crystal, space group, theory, result, lab value
monoclinic Ag1 F4 Sr1, C2/m, r2SCAN, mean phonon frequency (Ag) 142 cm-1; mean phonon frequency (Sr) 144 cm-1; mean phonon frequency (F) 258 cm-1, -
SbSe, P-3m1, r2SCAN+rVV10, mean phonon frequency (Sb) 96 cm-1; mean phonon frequency (Se) 113 cm-1, -
tetragonal Bi1 Ca2 N1 Sr1, P4/mmm, r2SCAN+rVV10, mean phonon frequency (Sr) 128 cm-1; mean phonon frequency (Ca) 169 cm-1; mean phonon frequency (Bi) 70 cm-1; mean phonon frequency (N) 351 cm-1, -
rhombohedral Ag3 As1 O4, R3c, r2SCAN, mean phonon frequency (Ag) 80 cm-1; mean phonon frequency (As) 307 cm-1; mean phonon frequency (O) 417 cm-1, -
monoclinic Cu1 Ga1 Se1 Te1, Cc, r2SCAN+rVV10, mean phonon frequency (Cu) 127 cm-1; mean phonon frequency (Ga) 168 cm-1; mean phonon frequency (Te) 124 cm-1; mean phonon frequency (Se) 161 cm-1, -
monoclinic Ge2 O12 Y5, C2/m, r2SCAN, mean phonon frequency 340 cm-1; Debye temperature of the mean phonon frequency 653 K; widest phonon gap 9 cm-1; zero point energy 63.3 meV/atom; isochoric specific heat at 298 K 0.476 J/(g K), -
tetragonal Ag5 O4 P1 Se1, P4/nmm, r2SCAN, mean phonon frequency (Ag) 89 cm-1; mean phonon frequency (P) 602 cm-1; mean phonon frequency (O) 476 cm-1; mean phonon frequency (Se) 133 cm-1, -
orthorhombic Ba1 Cu3 O4, Cmmm, r2SCAN, mean phonon frequency (Ba) 99 cm-1; mean phonon frequency (Cu) 219 cm-1; mean phonon frequency (O) 379 cm-1, -
SrFe2As2, I4/mmm, r2SCAN, mean phonon frequency 159 cm-1; Debye temperature of the mean phonon frequency 304 K; widest phonon gap 0 cm-1; zero point energy 29.5 meV/atom; isochoric specific heat at 298 K 0.337 J/(g K), "Debye temperature = 245 K (in the distorted spin-density-wave phase, from the low-temperature heat capacity, on a single crystal)"
monoclinic Bi1 Ge1 Te3, C2/m, r2SCAN+rVV10, mean phonon frequency (Bi) 67 cm-1; mean phonon frequency (Ge) 99 cm-1; mean phonon frequency (Te) 89 cm-1, -
tetragonal Eu1 Li1 P1 S4, I4_1/acd, r2SCAN, mean phonon frequency (Li) 332 cm-1; mean phonon frequency (Eu) 74 cm-1; mean phonon frequency (P) 413 cm-1; mean phonon frequency (S) 235 cm-1, -
tetragonal Au2 Ca1 Ge2, I4/mmm, r2SCAN, mean phonon frequency (Ca) 128 cm-1; mean phonon frequency (Au) 61 cm-1; mean phonon frequency (Ge) 156 cm-1, -
Cu3Au-type HfIr3, -, r2SCAN, mean phonon frequency (Hf) 141 cm-1; mean phonon frequency (Ir) 138 cm-1, -
monoclinic Co1 Mg5 O6, C2/m, r2SCAN+U, mean phonon frequency (Mg) 347 cm-1; mean phonon frequency (Co) 221 cm-1; mean phonon frequency (O) 440 cm-1, -
CuAlSeS, I212121, r2SCAN, mean phonon frequency (Cu) 114 cm-1; mean phonon frequency (Al) 318 cm-1; mean phonon frequency (Se) 165 cm-1; mean phonon frequency (S) 276 cm-1, -
trigonal Ca5 O15 Ta4, P-3c1, r2SCAN, mean phonon frequency (Ca) 210 cm-1; mean phonon frequency (Ta) 184 cm-1; mean phonon frequency (O) 434 cm-1, -
trigonal F6 K2 Ti1, P-3m1, r2SCAN, mean phonon frequency (K) 116 cm-1; mean phonon frequency (Ti) 364 cm-1; mean phonon frequency (F) 279 cm-1, -
NiWO4, C2/m, r2SCAN+U, mean phonon frequency (Ni) 227 cm-1; mean phonon frequency (W) 205 cm-1; mean phonon frequency (O) 479 cm-1, -
La3Ga5O12, Ia-3d, r2SCAN, mean phonon frequency (La) 146 cm-1; mean phonon frequency (Ga) 236 cm-1; mean phonon frequency (O) 430 cm-1, -
KEuSiS4, P21, r2SCAN, mean phonon frequency 210 cm-1; Debye temperature of the mean phonon frequency 403 K; widest phonon gap 125 cm-1; zero point energy 39.1 meV/atom; isochoric specific heat at 298 K 0.449 J/(g K), -
coloradoite (HgTe), -, r2SCAN+rVV10, mean phonon frequency 83 cm-1; Debye temperature of the mean phonon frequency 160 K; widest phonon gap 16 cm-1; zero point energy 15.5 meV/atom; isochoric specific heat at 298 K 0.149 J/(g K), "Debye temperature = 142 K (sphalerite, 0 K)"
rhombohedral Bi2 Hf1 Mg1 O6, R3, r2SCAN, mean phonon frequency (Bi) 100 cm-1; mean phonon frequency (Mg) 311 cm-1; mean phonon frequency (Hf) 158 cm-1; mean phonon frequency (O) 388 cm-1, -
monoclinic Ba2 Cs2 S6 U1, C2/m, r2SCAN+rVV10, mean phonon frequency (Cs) 55 cm-1; mean phonon frequency (Ba) 89 cm-1; mean phonon frequency (U) 125 cm-1; mean phonon frequency (S) 200 cm-1, -
orthorhombic Ba2 Ga1 S5 Sb1, Pnma, r2SCAN+rVV10, mean phonon frequency (Ba) 82 cm-1; mean phonon frequency (Ga) 191 cm-1; mean phonon frequency (Sb) 117 cm-1; mean phonon frequency (S) 217 cm-1, -
tetragonal Ag1 La1 O1 Te1, P4/nmm, r2SCAN, mean phonon frequency (Ag) 73 cm-1; mean phonon frequency (La) 125 cm-1; mean phonon frequency (O) 340 cm-1; mean phonon frequency (Te) 100 cm-1, -
SrCo2Ge2, I4/mmm, r2SCAN, mean phonon frequency (Sr) 125 cm-1; mean phonon frequency (Co) 192 cm-1; mean phonon frequency (Ge) 172 cm-1, -
rhombohedral Cl4 H3 K1, R-3c, r2SCAN, mean phonon frequency (K) 88 cm-1; mean phonon frequency (H) 1078 cm-1; mean phonon frequency (Cl) 116 cm-1, -
orthorhombic Ag1 Ga1 S1 Se1, I2_12_12_1, r2SCAN, mean phonon frequency (Ag) 70 cm-1; mean phonon frequency (Ga) 176 cm-1; mean phonon frequency (Se) 156 cm-1; mean phonon frequency (S) 257 cm-1, -
trigonal Ca1 Cd2 Sb2, P-3m1, r2SCAN+rVV10, mean phonon frequency (Ca) 141 cm-1; mean phonon frequency (Cd) 88 cm-1; mean phonon frequency (Sb) 107 cm-1, -
BaAgScSe3, P21/m, r2SCAN+rVV10, mean phonon frequency (Ag) 91 cm-1; mean phonon frequency (Ba) 85 cm-1; mean phonon frequency (Sc) 187 cm-1; mean phonon frequency (Se) 135 cm-1, -
monoclinic Ag2 F8 In1 Ni1, P2/m, r2SCAN+U, mean phonon frequency (Ag) 115 cm-1; mean phonon frequency (Ni) 227 cm-1; mean phonon frequency (In) 172 cm-1; mean phonon frequency (F) 260 cm-1, -
Cu2FeInS4, I-42m, r2SCAN, mean phonon frequency (Cu) 120 cm-1; mean phonon frequency (Fe) 193 cm-1; mean phonon frequency (In) 120 cm-1; mean phonon frequency (S) 265 cm-1, -